Calculated properties

- ScBeB4 [Cmmm, No. 65]: r²SCAN shear modulus 160 GPa, Young's modulus 377 GPa
- BaCu3AuTe2 [P4/nmm, No. 129], (105) surface: GGA-PBEsol surface energy 0.55 J/m2
- anatase-type SnO2 [I4_1/amd, No. 141], temperature: 300: Boltzmann equation in r2SCAN mean lattice thermal conductivity in r2SCAN at 300 K 24.4 W/(m K), lattice thermal conductivity in its worst direction at 300 K by the Boltzmann equation in r2SCAN 17.97 W/(m K), ratio of the best direction's lattice thermal conductivity to the worst's at 300 K by the Boltzmann equation in r2SCAN 1.53, mean width of the phonons, as a share of their frequency, at 300 K by the Boltzmann equation in r2SCAN 0.99 %, share of the lattice thermal conductivity that is tunnelling between modes at 300 K by the Boltzmann equation in r2SCAN 1.13 % [experiment: SnO2 (P42/mnm): thermal conductivity = 30.3 W/(m K) (ceramic, 311 K, 98% SnO2, bulk density 6.62 g/cm3)]
- TaInAsSe [P3m1, No. 156], (0001) surface: r2SCAN+rVV10 surface energy 0.41 J/m2
- LiBe2BO4 [Pmn2_1, No. 31]: r²SCAN volume 7.0 Å³/atom
- ordered BeGe0.5Si0.5N2 [P-4m2, No. 115]: HSE volume 8.7 Å³/atom
- ZnGa4Se5 [Cmcm, No. 63]: HSE06+D3 calculated least direct gap 1.48 eV, calculated band gap with spin-orbit coupling 1.46 eV, density 5.02 g/cm³, energy above competing phases 72 meV/atom
- Mg2TaN3 [Cmc21]: r²SCAN shear modulus 57 GPa, Young's modulus 150 GPa
- Nb2V2C3 [C2/m, No. 12]: r2SCAN with the coupling to phonons Sommerfeld coefficient γ in r2SCAN, with any correction for spin-orbit coupling 11.52 mJ/(mol K²)
- Rb2Y2Al2OS6 [P-31m]: r²SCAN volume 23.9 Å³/atom
- SrCdZnSb2 [P3m1, No. 156], (0001) surface: r²SCAN surface energy 0.34 J/m2
- Rb2CdZnP2 [Pmma], temperature: 300: Boltzmann equation in PET-MAD, on a structure that the potential relaxed and DFT didn't mean lattice thermal conductivity at 300 K by the Boltzmann equation in a learned potential 2.35 W/(m K), lattice thermal conductivity in its best direction at 300 K by the Boltzmann equation in a learned potential 3.13 W/(m K), lattice thermal conductivity in its worst direction at 300 K by the Boltzmann equation in a learned potential 1.30 W/(m K), ratio of the best direction's lattice thermal conductivity to the worst's at 300 K by the Boltzmann equation in a learned potential 2.42, mean lattice thermal conductivity with one isotope of each element at 300 K by the Boltzmann equation in a learned potential 2.39 W/(m K), mean width of the phonons, as a share of their frequency, at 300 K by the Boltzmann equation in a learned potential 1.66 %
- LaBi3Ge3Se9S3 [R3c, No. 161], temperature: 450: Boltzmann equation in r2SCAN mean lattice thermal conductivity at 450 K by the Boltzmann equation in r2SCAN 0.27 W/(m K), lattice thermal conductivity in its worst direction at 450 K by the Boltzmann equation in r2SCAN 0.26 W/(m K), ratio of the best direction's lattice thermal conductivity to the worst's at 450 K by the Boltzmann equation in r2SCAN 1.05, mean width of the phonons, as a share of their frequency, at 450 K by the Boltzmann equation in r2SCAN 6.18 %, share of the lattice thermal conductivity that is tunnelling between modes at 450 K by the Boltzmann equation in r2SCAN 64.89 %
- ScZr2N3 [Immm]: r²SCAN spread of the superconducting gap over the Fermi surface in r2SCAN 46 %, coherence length without defects in r2SCAN 281 nm, London penetration depth without defects in r2SCAN 35 nm, product of λ and the phonons' mean square energy in r2SCAN 995 meV², logarithmic mean energy of the phonons that couple in r2SCAN 36.7 meV
- Sr2AlTaN4 [I-4]: HSE06, of the electrons alone, at long wavelengths birefringence 0.049, refractive index 2.217
- LiBaYCd3Sb4 [P21/m]: r²SCAN calculated band gap 0.35 eV
- K3AgO [Pm-3m]: HSE calculated least direct gap 1.48 eV
- Ti4N5 [I4/m, No. 87], (100) surface: r²SCAN surface energy 1.47 J/m2
- phase III TlNO3, (010) surface: r²SCAN surface energy 0.14 J/m2
- MgIn2P12N22 [Pm], temperature: 300: Boltzmann equation in the hybrid HSE06 mean lattice thermal conductivity at 300 K by the Boltzmann equation in HSE06 20.73 W/(m K), mean width of the phonons, as a share of their frequency, at 300 K by the Boltzmann equation in HSE06 0.57 %, share of the lattice thermal conductivity that is tunnelling between modes at 300 K by the Boltzmann equation in HSE06 1.35 %
- Zn3FeB6O13 [Cm, No. 8]: r2SCAN+U volume 9.1 Å³/atom
- CuBS2 [P-4m2]: HSE calculated band gap 1.70 eV [experiment: CuBS2 (I-42d): band gap = 3.61 eV (powder, UV-Vis diffuse reflectance)]
- Ta3C2P [R3m]: r²SCAN magnetic moment 0.00 μB/atom
- Sr2AgSc2Ge2VO12 [Ibca, No. 73]: r²SCAN density 4.83 g/cm³, energy above competing phases 17 meV/atom, cohesive energy 5.77 eV/atom